Simulation summary

According to HSE06, Rb<sub>2</sub>MgSiS<sub>4</sub> in F222 has a computed bandgap energy of 4.25 eV.

Experimentally, YNiSi3 (Cmmm) has a band gap of 0 eV (a metal, no gap). At the r2SCAN level, YNiSi<sub>3</sub> in Cmcm shows a computed bandgap energy of 0.00 eV.

According to PBE, LiSr<sub>2</sub>Mg<sub>2</sub>N<sub>3</sub> in P6<sub>3</sub>/mmc has a computed bandgap energy of 1.29 eV.

At the PBE level, ThOF2 in P21/c shows a computed bandgap energy of 5.22 eV.

According to HSE06, Li4BeN2 in R-3m has a computed bandgap energy of 3.04 eV.

At the r2SCAN level, Ba<sub>2</sub>Sn in Fm-3m shows a computed bandgap energy of 0.33 eV.

According to r2SCAN+rVV10, BaCuBi in P6<sub>3</sub>/mmc has a computed bandgap energy of 0.00 eV.

At the HSE06+D3 level, InSiTe<sub>3</sub> in R-3 shows a computed bandgap energy of 1.18 eV.

At the r2SCAN level, Gd2Pb in P63/mmc shows a computed bandgap energy of 0.00 eV.

At the HSE06 level, MgCuP in F-43m shows a computed bandgap energy of 1.56 eV.

At the r2SCAN level, Y<sub>2</sub>Ru<sub>2</sub>BeB<sub>3</sub> in P2<sub>1</sub> shows a computed bandgap energy of 0.00 eV.

At the r2SCAN+rVV10 level, orthorhombic TiRbF₄ in No. 51 shows a computed bandgap energy of 1.13 eV.

According to HSE06, FeAsO<sub>4</sub> in I4<sub>1</sub>md has a computed bandgap energy of 2.07 eV.

At the HSE06 level, LiVMoO<sub>6</sub> in Cm shows a computed bandgap energy of 4.19 eV.

At the r2SCAN+rVV10 level, ordered CsSr<sub>0.5</sub>Ca<sub>0.5</sub>Bi in Pmc2<sub>1</sub> shows a computed bandgap energy of 1.57 eV.

According to r2SCAN, YScH4 in P4/mmm has a computed bandgap energy of 0.00 eV.

At the PBE+U level, SrCoF4 in C2/c shows a computed bandgap energy of 3.93 eV.

According to evGW0, MgP<sub>4</sub> in P2<sub>1</sub>/c has a computed bandgap energy of 1.55 eV.

According to HSE06, LaAcCl6 in P-1 has a computed bandgap energy of 5.96 eV.

According to HSE06, RbNbBr<sub>6</sub> in R-3 has a computed bandgap energy of 2.36 eV.

At the r2SCAN+rVV10 level, Ga<sub>2</sub>ZrBr<sub>6</sub> in P-3 shows a computed bandgap energy of 2.26 eV.

According to r2SCAN, CaCu<sub>2</sub>O<sub>4</sub> in I4<sub>1</sub>/a has a computed bandgap energy of 0.97 eV.

At the r2SCAN level, Na2Ni3Se4 in Immm shows a computed bandgap energy of 0.31 eV.

According to HSE06, RbTe in Pbam has a computed bandgap energy of 1.64 eV.